Computed values

With r²SCAN+U, we obtain for cubic Cu<sub>6</sub>SnO<sub>8</sub> (Fm-3m) a bulk modulus of 149 GPa.
Calculations on tetragonal Ta<sub>4</sub>W<sub>18</sub>AsP (P4mm) with PBEsol yield a bulk modulus of 283 GPa.
With r²SCAN+rVV10, we obtain for cubic Rh<sub>3</sub>IrIn<sub>4</sub> (Im-3m) a bulk modulus of 186 GPa.
Calculations on Bi2NiO6 (P312) with r²SCAN+U yield a bulk modulus of 141 GPa.
Calculations on Ba2Sr2As3 (I213) with r²SCAN yield a bulk modulus of 36 GPa.
With r²SCAN+rVV10, we obtain for hexagonal AgF (P6<sub>3</sub>/mmc) a bulk modulus of 81 GPa. Experimentally, AgF (6-coordinated, Fm-3m) has a bulk modulus of 61 GPa.
With r²SCAN+rVV10, we obtain for RbY10O10 (I4/mmm) a bulk modulus of 47 GPa.
With PBEsol, we obtain for tetragonal PdTl<sub>2</sub> (I4/mcm) a bulk modulus of 75 GPa.
Calculations on rhombohedral Mn<sub>2</sub>Co<sub>8</sub>Ir<sub>10</sub>B (R3m) with r²SCAN yield a bulk modulus of 253 GPa.
With r²SCAN+rVV10, we obtain for rhombohedral Ga<sub>2</sub>S<sub>3</sub> (R-3m) a bulk modulus of 47 GPa. Experiment gives Ga2S3 (Cc) a bulk modulus of 47 GPa (powder, high-pressure X-ray diffraction).
Calculations on orthorhombic YIrZn (Cmcm) with r²SCAN yield a bulk modulus of 126 GPa.
With r²SCAN+rVV10, we obtain for cubic BaSrPdTiO<sub>6</sub> (F-43m) a bulk modulus of 181 GPa.
With r²SCAN, we obtain for Ni3ZnGa2 (P6/mmm) a bulk modulus of 141 GPa.
Calculations on ThOS (P213) with r²SCAN+rVV10 yield a bulk modulus of 114 GPa. Measurements on ThOS (P4/nmm) find a bulk modulus of 201 GPa.
With r²SCAN, we obtain for LiMg3V3O7 (R3) a bulk modulus of 172 GPa.
Calculations on V5B12 (R-3m) with r²SCAN yield a bulk modulus of 272 GPa.
With r²SCAN, we obtain for tetragonal Ta<sub>10</sub>NbPd (P4/mmm) a bulk modulus of 204 GPa.
With r²SCAN+U, we obtain for V2Mo3O12 (C2/c) a bulk modulus of 52 GPa.
Calculations on marcasite-type RuAs<sub>2</sub> with r²SCAN yield a bulk modulus of 163 GPa.
With r²SCAN, we obtain for tetragonal Fe<sub>10</sub>Al (I4/mmm) a bulk modulus of 166 GPa.
With r²SCAN+rVV10, we obtain for triclinic TlNbF<sub>8</sub> (P-1) a bulk modulus of 14 GPa.
Calculations on Li4Sr3Si2N6 (C2/m) with r²SCAN yield a bulk modulus of 99 GPa.
With PBEsol, we obtain for tetragonal TiO<sub>2</sub> (I4/m) a bulk modulus of 145 GPa. When TiO2 (rutile, P42/mnm) is measured, the bulk modulus is 203 GPa (powder, isothermal, K' assumed 4, cubic anvil press XRD).
Calculations on triclinic NdYB<sub>2</sub>N<sub>4</sub> (P1) with r²SCAN yield a bulk modulus of 161 GPa.